Computed values

fct FePt
functional: PBEsol
density of states within about 0.2 eV of the Fermi level: 0.644 states/eV per atom
mean Fermi velocity: 5.069 10⁵ m/s
spin polarisation near the Fermi level: -35.52 %
largest spin moment on one atom: 2.851 μB
experiment: ordered moment 2.8 μB (for Fe, by neutron diffraction, on a bulk sample)

PNbO4 (Cmmm)
functional: PBEsol
density: 5.530 g/cm³
mean distance to the nearest neighbour: 1.761 Å
lattice constant a: 6.504 Å
lattice constant b: 6.532 Å
lattice constant c: 2.656 Å
mean distance from the P site to its 6 nearest neighbours: 1.723 Å

TiNiGe2Si2 (C2)
functional: r2SCAN
density of states within about 0.2 eV of the Fermi level: 0.478 states/eV per atom

Co3Rh (Cmmm), (010)-plane biaxial strain: -0.8%
functional: MACE-MPA-0 (machine-learned potential)
energy relative to the unstrained cell: 1.570 meV/atom
mean in-plane stress, positive in tension: -2.651 GPa

AsBrSn2 (Pmn2_1), (010)-plane biaxial strain: -1%
functional: rev-vdW-DF2
lattice constant a: 4.139 Å
lattice constant b: 11.59 Å
lattice constant c: 4.821 Å
density: 5.634 g/cm³
mean distance to the nearest neighbour: 2.782 Å
shortest distance from Br to its first shell of neighbours: 2.918 Å

rock-salt AgCl (Fm-3m), -0.5% biaxial strain in the (001) plane
functional: GFN1-xTB (tight binding)
mean electron mass: 0.73 electron masses
experiment: unstrained AgCl (Fm-3m): electron mass 0.43 m_e (polaron)

S (P3121)
functional: PET-MAD-S 1.6+D3(BJ) (machine-learned potential)
volume: 25 Å³ per atom
experiment: S (Fddd): volume 25.32 Å³/atom (diffraction)

GeMg2O4 (Fd-3m), (110)-plane biaxial strain: +2%
functional: PBEsol
calculated band gap: 2.9 eV
experiment: GeMg2O4 (spinel, Fd-3m): optical gap 5.1 eV (film, spectroscopic ellipsometry)

defect stannite ZnIn2Se4 (I-42m)
functional: PBE
density: 5.094 g/cm³
mean distance to the nearest neighbour: 2.539 Å
lattice constant a: 5.870 Å
lattice constant c: 11.56 Å
shortest distance from In to another atom: 2.638 Å
experiment: a = 5.711, c = 11.421 Å (powder X-ray diffraction); ZnIn2Se4 (defect chalcopyrite, I-4): density 5.44 g/cm³

S2Se2SnW (P2/m)
functional: LDA
density of states within about 0.2 eV of the Fermi level: 0.411 states/eV per atom

rutile O2V (P4_2/mnm)
functional: PBEsol
remark: doubtful
volume: 10 Å³ per atom
experiment: volume 9.77 Å³/atom (diffraction)

SrYV3O7 (Cmm2)
functional: PBE+U
largest spin moment on one atom: 1.860 μB